Sn$_{3}$InO (space group No. 221), -2% biaxial strain parallel to (001) by HSE06 -> cell volume per atom 22.4 Å^3/atom
CdZnTe$_{2}$ (space group No. 160) by vdW-DF2 -> cell volume per atom 36.8 Å^3/atom
SrMgZnGa$_{2}$ (space group No. 119) by HISS -> B$_{0}$ 49 GPa
Ca$_{2}$CdNi$_{2}$ (space group No. 71) by PET-OMat-S (machine-learned potential) -> G$_{H}$ 25.09 GPa, Hill Young's modulus E$_{H}$ 65.42 GPa, ν$_{H}$ 0.304, polycrystalline P-wave velocity 4.247 km s⁻¹, v$_{t}$ (polycrystal) 2.255 km s⁻¹, Debye temperature from elastic constants 272.5 K
Sc$_{3}$CoAl$_{3}$Si$_{2}$ (space group No. 189) by HSE06 -> cell volume per atom 16.4 Å^3/atom
YAu$_{2}$In (space group No. 225), constrained to the ZrAu$_{2}$In lattice by HSE06 (remark: doubtful) -> mean Fermi velocity ⟨v$_{F}$⟩ 9.936 10⁵ m/s
Rb$_{4}$Na$_{2}$AsP (space group No. 187) by PBEsol -> B$_{0}$ 15 GPa
CsHI$_{2}$ (space group No. 140) by sX-LDA -> min. optical phonon freq. at Γ (imag. as negative) 18.25 1/cm
RbLiCd$_{3}$O$_{4}$ (space group No. 8) by PBEsol -> formation enthalpy -1.24 eV/atom
TiCu2Ga (space group P4/mmm) by LDA -> polycrystalline P-wave velocity 5.348 km s⁻¹, v$_{t}$ (polycrystal) 2.539 km s⁻¹, Debye temperature from elastic constants 361.3 K
Mg$_{3}$HfZr$_{2}$Ir$_{3}$In$_{3}$ (space group No. 44) by B3PW91 (remark: doubtful: it includes the strain energy of another functional's geometry) -> excess enthalpy over a mechanical mixture of F$\bar{4}$3m MgZrIrIn and F$\bar{4}$3m MgHfIrIn -0.492 meV/atom
Zr$_{2}$S$_{2}$SeTe (space group No. 156) by r2SCAN+D3(BJ) -> density ρ 4.950 g cm⁻³, mean NN distance 2.660 angstrom, unit-cell parameter a 3.763 angstrom, unit cell dimension c 12.39 angstrom, average distance from the Zr site to its 6 nearest neighbors 2.680 angstrom
WRh (space group Pmma), +2.4% biaxial strain in the (010) plane, other dimensions held by HSE06 -> min. optical phonon freq. at Γ (imag. as negative) 19.14 1/cm
Ga$_{2}$SbP (space group No. 122) by GW (G0W0@PBEsol) -> calculated direct gap E$_{g}$,dir 1.529 eV
In2Al3As3P2 (space group R3m), at 3 GPa by PBEsol -> static k value 12.1
LiYTe$_{2}$ (space group No. 141) by PBEsol -> hole conductivity effective mass (directional harmonic mean) 0.320 mₑ, G$_{H}$ 25.07 GPa, Hill Young's modulus E$_{H}$ 62.52 GPa, single-crystal elastic constant C11 111.5 GPa, single-crystal elastic constant C12 18.93 GPa
C (carbon) (space group No. 227) by PBEsol -> cell volume per atom 5.6 Å^3/atom; vs lab value: volume 5.67 Å³/atom (323 K, diffraction)
BaV$_{2}$F$_{6}$ (space group No. 162) by HSE06 (remark: not the ground state) -> electron band mass 0.55 mₑ
Sn$_{7}$Ge$_{9}$ (space group No. 156) by GFN1-xTB (tight binding) -> cell volume per atom 27.8 Å^3/atom
Sc$_{2}$Se$_{2}$Te (space group No. 71), under 1 GPa pressure by CAM-B3LYP -> calculated VBM–CBM gap 3.94 eV
YTlSe$_{2}$ (space group No. 194), +2% biaxial strain parallel to (0001) by PET-OMat-S (machine-learned potential) -> ΔE vs. the undeformed cell 5.246 meV/atom, average in-plane stress (σ$_{xx}$ + σ$_{yy}$)/2 (tensile > 0) 1.397 GPa
K$_{2}$Au$_{2}$SeS (space group No. 26) by HSE06 -> calculated VBM–CBM gap 2.92 eV
BaPtZnIn (space group No. 160) by HSE06 -> Debye temperature from elastic constants 164.2 K
Sc2PdCu (space group P4/mmm) by PBEsol -> formation enthalpy -0.58 eV/atom